Calculated properties

When Ti₂MoGe₂Si₄ (space group C222, #21) is calculated with hybrid DFT (HSE06), the calculated E_gap is 0.00 eV.
When LiCaBN2 (space group I-4m2) is calculated with PET-MAD-S 1.6 (machine-learned potential), the lowest zone-center optical phonon frequency (negative if imaginary) is 91.79 1/cm.
When HfAlC₂ (space group P4/mmm, #123) is calculated with hybrid DFT (HSE06), the density of states within about 0.2 eV of the Fermi energy is 0.508 states/eV per atom, the mean Fermi velocity ⟨v_F⟩ is 4.773 10⁵ m/s, the modulus of rigidity (Hill average) is 101.9 GPa, the Hill Young's modulus E_H is 261.4 GPa, the elastic tensor component C11 is 368.1 GPa and the elastic tensor component C12 is 160.3 GPa.
We ran hybrid DFT (HSE06) on zincblende gallium nitride (+2.4% shear deformation between [110] and [001]) and found that its calculated E_gap is 2.92 eV. As measured, unstrained GaN (zincblende, F-43m) has a band gap of 3.3 eV (0 K).
When CaInSeS (space group R3m, #160) is calculated with DFT (PBEsol), the Debye temperature Θ_D from the average sound velocity is 274.9 K.
We ran DFT (r2SCAN) on AuBiTe2 (space group R-3m) (on the lattice of InBiTe2) and found that its average nearest-neighbor distance is 3.195 Å and its average distance from the Au site to its 6 nearest neighbors is 3.157 Å.
When TaMo₄ (space group R3̄m, #166) is calculated with rVV10, the density of states within about 0.2 eV of the Fermi energy is 0.479 states/eV per atom.
We ran PET-MAD-S 1.6+D3(BJ) (machine-learned potential) on ordered In₁.₅Ga₀.₅Te₅ (space group Cm, #8) and found that its formation enthalpy is -0.31 eV/atom.
We ran SevenNet-0 (machine-learned potential) on Nb₃VZn₂C₂ (space group P3m1, #156) and found that its bulk modulus is 151 GPa.
We ran DFT (PBEsol) on Al4N2AsSb (space group Pmm2) and found that its lowest zone-center optical phonon frequency (negative if imaginary) is 58.57 1/cm.
When ordered Mg₀.₇₅Cd₀.₂₅O (space group P4/nmm, #129) is calculated with DD-RSH-CAM, the calculated E_g (direct) is 5.511 eV.
When SnGe₂C (space group R3m, #160) (under an applied pressure of 4 GPa) is calculated with DFT (r2SCAN), the volume strain ε_V is -3.894 %.
We ran PET-OMAD-S (machine-learned potential) on ordered Ge₀.₆Sn₀.₄S₀.₆Se₀.₄ (space group R3m, #160) (under an applied pressure of 2 GPa) and found that its lowest zone-center optical phonon frequency (negative if imaginary) is 40.85 1/cm.
We ran vdW-DF on MgIn2S4 (space group P-42m) and found that its mean atomic volume is 27.3 Å^3/atom. As measured, MgIn2S4 (Fd-3m) has a volume of 21.80 Å³/atom (diffraction).
We ran hybrid DFT (HSE06) on K4NiSb2S8 (space group P-1) (on the lattice of K4NiP2S8) and found that its average nearest-neighbor distance is 2.500 Å and its average distance from the Sb site to its 4 nearest neighbors is 2.326 Å.
We ran DFT (r2SCAN) on lithium zinc phosphate (LiZnPO₄) (space group I4̄, #82) (remark: without LO-TO splitting) and found that its top zone-centre optical mode is 1025 1/cm.
When Sc₃Ni₂Hg (space group P4/mmm, #123) is calculated with DFT (PBEsol), the mean atomic volume is 17.0 Å^3/atom.
When KZn₄Sb₃ (space group P4/mmm, #123) is calculated with MS0, the formation enthalpy is -0.13 eV/atom.
When HfTiZn (space group P4/nmm, #129) is calculated with vdW-DF-cx (remark: doubtful: it includes the strain energy of another functional's geometry), the formation enthalpy is -0.16 eV/atom.
We ran r2SCAN+D3(BJ) on ZrSSe (space group R3̄m, #166) and found that its lowest zone-center optical phonon frequency (negative if imaginary) is 21.49 1/cm.
When TlAlPAs (space group R3m, #160) is calculated with PET-OMAD-S (machine-learned potential), the modulus of rigidity (Hill average) is 29.42 GPa, the Hill Young's modulus E_H is 75.97 GPa, the elastic tensor component C11 is 107.2 GPa, the elastic tensor component C12 is 41.34 GPa, the elastic tensor component C13 is 32.77 GPa and the elastic tensor component C33 is 117.3 GPa.
When ScZrRuCu (space group Imm2, #44) is calculated with N12, the calculated E_gap is 0.00 eV.
We ran DFT (PBEsol) on D022 TaPd₃ (+2.4% uniaxial deformation along [100]) and found that its density of states within about 0.2 eV of the Fermi energy is 0.363 states/eV per atom, its mean Fermi velocity ⟨v_F⟩ is 5.249 10⁵ m/s, its E_strained − E_unstrained is 4.692 meV/atom and its tension-positive uniaxial stress is 4.169 GPa.
When ordered ZnSe₀.₃₇₅Te₀.₆₂₅ (space group P3m1, #156) is calculated with hybrid DFT (HSE06) (remark: doubtful: it includes the strain energy of another functional's geometry), the formation enthalpy is -0.68 eV/atom.
When YHSSe (space group P21/m) is calculated with DFT (PBEsol), the m_e* is 0.99 m_e.
When HgGeS (space group P3m1, #156) is calculated with DFT (PBEsol), the Debye temperature Θ_D from the average sound velocity is 109.5 K.
When Ti₃Co₂Ir₃ (space group P6̄2m, #189) is calculated with hybrid DFT (HSE06), the lowest zone-center optical phonon frequency (negative if imaginary) is 84.11 1/cm.
When CaRu₃SnGe (space group P6̄m2, #187) is calculated with hybrid DFT (HSE06), the calculated E_gap is 0.00 eV.
When ZrVGe (space group P4/nmm) is calculated with PET-OMAD-S (machine-learned potential), the elastic tensor component C11 is 164.6 GPa, the elastic tensor component C12 is 167.7 GPa, the elastic tensor component C13 is 83.42 GPa, the elastic tensor component C33 is 275.0 GPa and the elastic tensor component C44 is 80.26 GPa.
We ran DFT-LDA on ordered Ga₀.₄Al₀.₆P₀.₈As₀.₂ (space group Imm2, #44) (-2.4% (010) biaxial strain) and found that its mean atomic volume is 19.7 Å^3/atom.
When VPtGe (space group P2₁/m, #11) ((100) in-plane biaxial strain of +4.5%, no out-of-plane cell relaxation) is calculated with rMS-RPBEl, the density of states within about 0.2 eV of the Fermi energy is 0.609 states/eV per atom.
When ordered Cd₀.₄Zn₀.₆S₀.₆Se₀.₄ (space group R3m, #160) is calculated with PET-MAD-S 1.6 (machine-learned potential), the bulk modulus is 61 GPa.